LiPd2Sn (No. 225) | DFT (r2SCAN) (remark: doubtful: it includes the strain energy of another functional's geometry) | formation energy -0.6 eV per atom
LiSr3SbO6 (No. 167) | r2SCAN+D3(BJ) | formation energy -2.7 eV per atom
MgGeSe2 (No. 156) | PET-MAD-S 1.6 (machine-learned potential) | formation energy -0.7 eV per atom
PtNi3Ge2Si2 (No. 6) | PET-OMat-S (machine-learned potential) | formation energy -0.4 eV per atom
Ag4PbP10 (No. 160) | PET-MAD-S 1.6 (machine-learned potential) | formation energy -0.1 eV per atom
C15 ScAl2 (Fd-3m) | MACE-MPA-0 (machine-learned potential) | formation energy -0.5 eV per atom [observed: formation enthalpy = -141.6 kJ/mol, or -0.4892 eV/atom (reaction calorimetry)]
CoRuNiSi6 (No. 156) | MACE-MPA-0 (machine-learned potential) | formation energy -0.4 eV per atom
Ru2PS (No. 25) | DFT (PBEsol) (remark: doubtful: it includes the strain energy of another functional's geometry) | formation energy -0.2 eV per atom
scandium diiodide (No. 225) | PET-OMat-S (machine-learned potential) | formation energy -0.9 eV per atom
HfPtSi2 (No. 51) | PET-OMat-S (machine-learned potential) | formation energy -0.6 eV per atom
TiZr2Se6 (No. 148) | rev-vdW-DF2 | formation energy -1.3 eV per atom
Cs2CuMn3F12 (No. 166) | PBE+U | formation energy -2.8 eV per atom
Zr3C2 (No. 194) | vdW-DF-C09 (remark: doubtful: it includes the strain energy of another functional's geometry) | formation energy -0.8 eV per atom
Mo3CrN4 (No. 164) | MACE-MPA-0 (machine-learned potential) | formation energy -0.4 eV per atom
Ba2TiZrO6 (P4/mmm) | DFT (r2SCAN) | formation energy -3.5 eV per atom
Ga3PAs2 (No. 156) | DFT (r2SCAN) (remark: doubtful: it includes the strain energy of another functional's geometry) | formation energy -0.5 eV per atom
Nb2W3S5Se5 (No. 8) | PBE+D3(BJ) | formation energy -0.9 eV per atom
Pt3Ni3P2 (No. 115) | DFT (PBEsol) | formation energy -0.1 eV per atom
Zr3Mo3CN5 (No. 156) | AM05 (remark: doubtful: it includes the strain energy of another functional's geometry) | formation energy -1.1 eV per atom
SnCSi2O8 (No. 44) | DFT (PBE) (remark: doubtful: it includes the strain energy of another functional's geometry) | formation energy -1.7 eV per atom
Al2NP (No. 187) | rev-vdW-DF2 | formation energy 0.0 eV per atom
IrPtNi2Si4 (No. 6) | LAK (remark: doubtful: it includes the strain energy of another functional's geometry) | formation energy -0.5 eV per atom
ordered HgTe0.75Se0.25 (No. 215) | PET-OMAD-S (machine-learned potential) | formation energy -0.1 eV per atom
CoAgSn8 (No. 21) | DFT (PBE) (remark: doubtful: it includes the strain energy of another functional's geometry) | formation energy 0.0 eV per atom
CuZnFe4O8 (No. 160) | PBE+U | formation energy -1.6 eV per atom
germania (No. 5) | DFT (LDA) | formation energy -1.7 eV per atom [observed: GeO2 (phase not stated): formation enthalpy = -580 kJ/mol (298 K)]
IrV2NbO8 (No. 65) | revPBE (remark: doubtful: it includes the strain energy of another functional's geometry) | formation energy -1.9 eV per atom
In2NP (No. 160) | DFT (PBEsol) | formation energy 0.1 eV per atom
GaB3N2Sb2 (Pmm2) | MACE-MPA-0 (machine-learned potential) (remark: doubtful: it includes the strain energy of another functional's geometry) | formation energy 0.4 eV per atom
ScAlN2 (P3m1) | PET-OMat-S (machine-learned potential) | formation energy -1.5 eV per atom
BiSbSTe2 (No. 6) | MACE-MPA-0 (machine-learned potential) | formation energy -0.2 eV per atom
CuFe (No. 187) | SevenNet-0 (machine-learned potential) | formation energy 0.1 eV per atom [observed: CuFe (alloy, Fm-3m): formation enthalpy = 25.99 kJ/mol (DSC heat of decomposition into Fe and Cu)]